SrAgSn (P$\bar{6}$2m) by HSE => volume per atom 27.2 Å^3/atom
Co$_5$Mo$_3$ (P4/mmm) by MS-B86bl (remark: not the ground state) => volume per atom 12.5 Å^3/atom
TaP (I4$_1$md), uniaxially strained by -0.8% along [110] by HISS+SOC => volume per atom 15.4 Å^3/atom
Bi$_2$CuAgO$_4$ (P$\bar{6}$m2) by GGA-PBEsol => volume per atom 17.6 Å^3/atom
Ti$_2$Nb$_2$Cr$_6$CoNi (P2/m) by GGA-PBEsol => volume per atom 12.9 Å^3/atom
Pb$_3$GeS$_3$Se (R3m) by GGA-PBEsol => volume per atom 24.6 Å^3/atom
Ca$_5$Au$_4$Mg (P4/mmm) by r²SCAN => volume per atom 25.0 Å^3/atom
Cs$_3$ScF$_6$ (Fm$\bar{3}$m) by DFT-LDA => volume per atom 20.4 Å^3/atom
Cs$_2$AuAs (Cmcm) by PET-OMat-S (machine-learned potential) => volume per atom 38.8 Å^3/atom
Ca2NiPtO6 (P-3m1) by CHGNet 0.3.0+D3(BJ) (machine-learned potential) => volume per atom 11.9 Å^3/atom
RhCo$_6$Pt (P$\bar{6}$m2) by GGA-PBEsol => volume per atom 11.5 Å^3/atom
Hf$_3$Co$_2$Ni$_2$Si$_5$ (Pmm2) by GGA-PBEsol => volume per atom 15.0 Å^3/atom
Rb2K2ZnP2 (R-3m), +1.2% uniaxial strain along [1-100] by DFT-LDA => volume per atom 33.4 Å^3/atom
Co$_7$Pt (Fm$\bar{3}$m), +3% biaxial strain parallel to (001) by r²SCAN => volume per atom 11.8 Å^3/atom
CsGdS$_2$ (R$\bar{3}$m) by PET-OMat-S (machine-learned potential) => volume per atom 30.2 Å^3/atom [lab value: volume 29.41 Å³/atom (293 K, diffraction)]
HfTeHI (R3m) by PET-OMAD-S+D3(BJ) (machine-learned potential) => volume per atom 20.5 Å^3/atom